Computed values

| formula | symmetry | system | functional | remark | result | measured |
|---|---|---|---|---|---|---|
| monoclinic Na6PbWO8 | P2, no. 3 | - | PET-OMat-S (machine-learned potential) | - | shear modulus (Hill average) 37.10 GPa; Young's modulus (Hill average) 92.52 GPa | - |
| berlinite AlPO4 | P3121 | +1% biaxial strain in the (0001) plane | PET-MAD-S 1.6+D3(BJ) (machine-learned potential) | - | volume 13 Å³ per atom | unstrained AlPO4 (P3121): volume 12.89 Å³/atom (diffraction) |
| CdZn3SeTe3 | P4/mmm | - | DFT (LDA) | - | density of states within about 0.2 eV of the Fermi level 0.476 states/eV per atom | - |
| monoclinic SnGeSi4N8 | Pm, no. 6 | +0.8% biaxial strain in the (001) plane | DFT-PBE | - | lattice constant a 7.949 Å; lattice constant b 3.060 Å; lattice constant c 7.944 Å; density 4.108 g/cm³; mean distance to the nearest neighbour 1.775 Å; shortest distance from Sn to its first shell of neighbours 1.957 Å | - |
| Li4CaMgSn2 | R-3m | - | DFT-PBE | - | formation energy -0.4 eV per atom | - |
| demicheleite-(Br) (bismuth thiobromide) | Pnma, no. 62 | - | revPBE+D3(BJ) | - | volume 26 Å³ per atom | volume 26.00 Å³/atom (diffraction) |
| skutterudite LaOs4Sb12 | - | - | DFT-PBE | - | formation energy -0.2 eV per atom | - |
| BiSb3Se3Te3 | - | 2D slab | DFT-PBEsol | - | lattice constant a 4.146 Å; lattice constant b 7.182 Å; mean distance to the nearest neighbour 2.858 Å; height between the outermost atoms 7.349 Å; shortest distance from Se to its first shell of neighbours 2.707 Å; longest distance from Se to its first shell of neighbours 2.885 Å | - |
| Mo2SSe3 | - | 2D slab, +0.8% biaxial strain in its plane | HSE06@PBE | doubtful | electron affinity 3.9 eV | - |
| monoclinic SnSi3O8 | C2, no. 5 | - | HSE03 | - | calculated smallest direct gap 5.009 eV | - |
| InGaAl2P4 | P-4m2 | - | GW (G0W0@PBE) | - | calculated smallest direct gap 2.303 eV | - |
| Ca2FeI6 | Fm-3m | - | DFT (LDA) | doubtful: the gap is so narrow that the bands may be crossed or inverted | calculated band gap 0.0 eV | - |